First-principles data

compound & symmetry & system & method & remark & highest-frequency Γ mode without LO–TO splitting [1/cm] & expt. \\
\hline
Hg2STe & R3m & same cell size and shape as Cd2STe & Stillinger-Weber (force field) & without LO-TO splitting & 327 & - \\
SnMgN2 & P3m1 & - & PET-MAD-S 1.6 (machine-learned potential) & without LO-TO splitting & 685 & - \\
Al3P2As & Pmm2 & - & PET-MAD-S 1.6 (machine-learned potential) & without LO-TO splitting & 460 & - \\
BaB6 & Pm-3m & (110) biaxial strain, ε = -2.4% & PET-OMAD-S+D3(BJ) (machine-learned potential) & without LO-TO splitting & 1197 & - \\
RuO2 & P4_2/mnm & at p = 3 GPa & GFN1-xTB (tight binding) & without LO-TO splitting & 551 & RuO2 (rutile, P42/mnm) at ambient pressure: highest zone-centre phonon 716 cm⁻¹ (single crystal, B2g, highest of Raman-active modes only, Raman scattering) \\
CaAg2NI & P4/mmm & - & PET-MAD-S 1.6 (machine-learned potential) & without LO-TO splitting & 407 & - \\
stannite ZnCu2GeTe4 & - & uniaxial [001] strain of +3% & r2SCAN & without LO-TO splitting & 221 & - \\
antifluorite Mg2Sn & Fm-3m & on the lattice of Mg2Pb & PET-OMAD-S (machine-learned potential) & without LO-TO splitting & 197 & unstrained Mg2Sn (antifluorite, Fm-3m): highest zone-centre phonon 221 cm⁻¹ (ceramic, 300 K, Raman spectroscopy) \\
SnSSe & - & 2D slab, in-plane strain: +4.8%, biaxial & PBE+D3(BJ) & without LO-TO splitting & 291 & - \\
SnO & - & 2D slab & PBE+D3 & without LO-TO splitting & 546 & - \\
ZnCdSSe & R3m & (0001) biaxial strain, ε = +1% & PET-OMat-S (machine-learned potential) & without LO-TO splitting & 259 & - \\
AlPdZn2 & F-43m & - & PET-MAD-S 1.6 (machine-learned potential) & without LO-TO splitting & 246 & - \\
antifluorite Mg2Ge & Fm-3m & - & PBEsol & without LO-TO splitting & 251 & - \\
SnHf2Cd3O9 & P3m1 & - & MACE-MPA-0 (machine-learned potential) & without LO-TO splitting & 811 & - \\
CdI2-type HfSe2 & - & - & PBE+D3(BJ) & without LO-TO splitting & 220 & - \\
SbSBr & Pnma & (001) biaxial strain, ε = +0.75% & PBE+D3(BJ) & without LO-TO splitting & 314 & - \\
Zn3Sr2BaO6 & C2 & - & revPBE & without LO-TO splitting & 568 & - \\
Mo3Ni & P2/m & - & PBEsol & without LO-TO splitting & 249 & - \\
WPF & P-6m2 & - & LDA & without LO-TO splitting & 394 & - \\
NbP & I41md & - & rSCAN & without LO-TO splitting & 390 & highest zone-centre phonon 389.2 cm⁻¹ (non-centrosymmetric body-centred tetragonal (NbAs type), single crystal, 300 K, polarized micro-Raman) \\
AgPtTa3W3 & Pmmm & - & PET-MAD-S 1.6 (machine-learned potential) & without LO-TO splitting & 203 & - \\
ZrO2 & P4_2/nmc & at p = 1.5 GPa & r2SCAN & without LO-TO splitting & 655 & ZrO2 (tetragonal, P42/nmc) at ambient pressure: highest zone-centre phonon 648 cm⁻¹ (powder, Raman spectroscopy) \\
ZrSiO4 & Cmmm & - & PET-MAD-S 1.6 (machine-learned potential) & without LO-TO splitting & 862 & ZrSiO4 (zircon, tetragonal, I41/amd): highest zone-centre phonon 1008 cm⁻¹ (Raman spectroscopy) \\
MoWSe4 & - & 2D slab & Stillinger-Weber (force field) & doubtful: the cell may not be fully relaxed; without LO-TO splitting & 392 & - \\
ReSnS4 & P-6m2 & - & optB88-vdW & without LO-TO splitting & 390 & - \\
Sn2N2S & Immm & - & SevenNet-l3i5 (machine-learned potential) & without LO-TO splitting & 642 & - \\
Mg2HgSeTe2 & P3m1 & (0001) biaxial strain, ε = +1.2% & PBEsol & without LO-TO splitting & 283 & - \\
Al2GaInP4 & P3m1 & - & MACE-MPA-0 (machine-learned potential) & without LO-TO splitting & 436 & - \\
WMoO6 & P4cc & - & PET-OMat-S (machine-learned potential) & without LO-TO splitting & 977 & - \\
alpha-B & R-3m & ε = +1.5% along [1-100], all other strain components zero & r2SCAN & without LO-TO splitting & 1182 & - \\
rock-salt ScN & Fm-3m & +2% biaxial strain in the (001) plane, other dimensions held & SevenNet-l3i5 (machine-learned potential) & without LO-TO splitting & 308 & ScN (Fm-3m): highest zone-centre phonon 340.7 cm⁻¹ (film, spectroscopic ellipsometry) \\
hexagonal VB2 & - & - & revPBE & without LO-TO splitting & 908 & - \\